{"formula": "Co₃PdNi₄", "sg": "C2/m, No. 12", "case": "(100) biaxial strain, ε = +2%", "xc": "EAM (force field)", "cell volume per atom [Å^3/atom]": 11.7}
{"formula": "AuSn", "sg": "Immm, No. 71", "xc": "PET-OMat-S (machine-learned potential)", "formation energy per atom [eV/atom]": -0.15, "measured": "AuSn (P63/mmc): formation enthalpy -30.5 kJ/mol (at 273 K, by metal solution calorimetry)"}
{"formula": "C₁₆Co₂F₂₄Se₈", "sg": "P-1, No. 2", "xc": "rVV10", "lowest q = 0 optical phonon frequency ν_opt (minus sign if imaginary) [1/cm]": -98.48}
{"formula": "Ag₅Au₂", "sg": "C2/m, No. 12", "xc": "SCAN+rVV10", "density of electronic states g(E) within roughly 0.2 eV on either side of the Fermi level [states/eV per atom]": 0.264}